DFT results

Ba3Lu4O9 (R32, #155); DD-r²SCANH; calculated bandgap: 5.62 eV; vs experimental value: Ba3Lu4O9 (R3): band gap 5.64 eV (powder, diffuse reflectance)
SrCuGaSi2 (100) surface (I-4m2, #119), 8.5 Å film; mBEEF; calculated bandgap: 0.00 eV
CsVS2 (001) surface (C2/c, #15), 10.3 Å film; HSE; calculated bandgap: 1.85 eV
anti-PbCl2-type Rb2Te (010) surface, 5.5 Å film; HISS; calculated bandgap: 2.22 eV; vs experimental value: bulk Rb2Te (phase not stated): band gap 3.3 eV
La4PtNi2Pd (Pmm2, #25); HISS; calculated bandgap: 0.00 eV
HfZrTa2Si2, (100) slab, about 8 Å thick, with Mo for the outermost Ta; r²SCAN; calculated bandgap: 0.00 eV
PdAu3In3Sn3 (11-20) surface (P3m1, #156), 8.9 Å film; HSE; calculated bandgap: 0.00 eV
IrNiCuAl, (110) film, about 8 Å thick, with Pt for the outermost Al; HSE; calculated bandgap: 0.00 eV
Sc2Te (100) surface (C2/m, #12), 7.5 Å film; r²SCAN; calculated bandgap: 0.00 eV
TiNb2V (110) surface (F-43m, #216), 9.0 Å film; PBEsol+DMFT; calculated bandgap: 0.00 eV
ScCu2AlGa2 (Cccm, #66); LDA (VWN); calculated bandgap: 0.00 eV
LaVO4 (P4/nbm), (100) surface, 11.5 Å film; HSE; calculated bandgap: 4.45 eV; vs experimental value: bulk LaVO4 (monoclinic monazite, P21/c): band gap 3.5 eV (powder)
PbCd3Se3S (Cm); DD-r²SCANH; calculated bandgap: 2.23 eV
Ti2PtNiAl2 (11-20) surface (P-6m2, #187), 8.7 Å film; HISS; calculated bandgap: 0.00 eV
PtPd3Ni4 (100) surface (I4/mmm, #139), 3.8 Å film; optB86b-vdW+SOC; calculated bandgap: 0.00 eV
Mg3RuPd2Sn3 (10-10) surface (P-62m, #189), 6.6 Å film; HISS; calculated bandgap: 0.00 eV